First-principles data

Q: What does r2SCAN+rVV10 give for Cs$_{2}$AgNbTe$_{4}$ (Fddd) (remark: without LO-TO splitting)?
A: The highest zone-center phonon is 263 cm-1.

Q: What does DFT-r2SCAN give for LiBi3O4Br2 (Amm2) (remark: without LO-TO splitting)?
A: The highest zone-center phonon is 552 cm-1.

Q: What does DFT-r2SCAN give for Cs$_{2}$Pb$_{2}$Si$_{4}$O$_{11}$ (C2/m) (remark: without LO-TO splitting)?
A: The highest zone-center phonon is 1111 cm-1.

Task: estimate the r2SCAN+rVV10 result for CaZnPCl (P63mc) (remark: without LO-TO splitting).
Answer: highest zone-center phonon 316 cm-1

Task: estimate the DFT-r2SCAN result for Ba$_{2}$BiSbO$_{6}$ (R$\bar{3}$) (remark: without LO-TO splitting).
Answer: highest zone-center phonon 684 cm-1

Task: estimate the DFT-r2SCAN result for Na$_{2}$PbF$_{6}$ (P$\bar{3}$1m) (remark: without LO-TO splitting).
Answer: highest zone-center phonon 517 cm-1

Q: What does DFT-r2SCAN give for Ca$_{3}$Ga$_{2}$N$_{4}$ (C2/c) (remark: without LO-TO splitting)?
A: The highest zone-center phonon is 681 cm-1.

Q: What does DFT-r2SCAN give for γ-Ge$_{3}$N$_{4}$ (remark: without LO-TO splitting)?
A: The highest zone-center phonon is 853 cm-1.
Experiment gives Ge3N4 (Fd-3m) a highest zone-centre phonon of 856 cm⁻¹ (powder, Raman spectroscopy).

Task: estimate the DFT-r2SCAN result for LiLuF$_{4}$ (I4$_{1}$/a) (remark: without LO-TO splitting).
Answer: highest zone-center phonon 488 cm-1

Task: estimate the r2SCAN+rVV10 result for Ca$_{2}$MgN$_{2}$ (Cmc2$_{1}$) (remark: without LO-TO splitting).
Answer: highest zone-center phonon 527 cm-1

Task: estimate the DFT-HSE06 result for Rb$_{2}$(CO$_{2}$)$_{2}$(C$_{2}$O$_{4}$) (C2/m) (remark: without LO-TO splitting).
Answer: highest zone-center phonon 2427 cm-1

Task: estimate the r2SCAN+rVV10 result for CaSnS2 (I41/amd) (remark: without LO-TO splitting).
Answer: highest zone-center phonon 234 cm-1

Task: estimate the r2SCAN+rVV10 result for KPaO$_{3}$ (Pnma) (remark: without LO-TO splitting).
Answer: highest zone-center phonon 826 cm-1

Task: estimate the DFT-r2SCAN result for NaCu$_{3}$O$_{2}$ (R$\bar{3}$m) (remark: without LO-TO splitting).
Answer: highest zone-center phonon 646 cm-1

Task: estimate the DFT-r2SCAN result for BiCuS$_{2}$ (Cmc2$_{1}$) (remark: without LO-TO splitting).
Answer: highest zone-center phonon 320 cm-1

Task: estimate the DFT-r2SCAN result for AlH$_{3}$ (Pm$\bar{3}$m) (remark: without LO-TO splitting).
Answer: highest zone-center phonon 1921 cm-1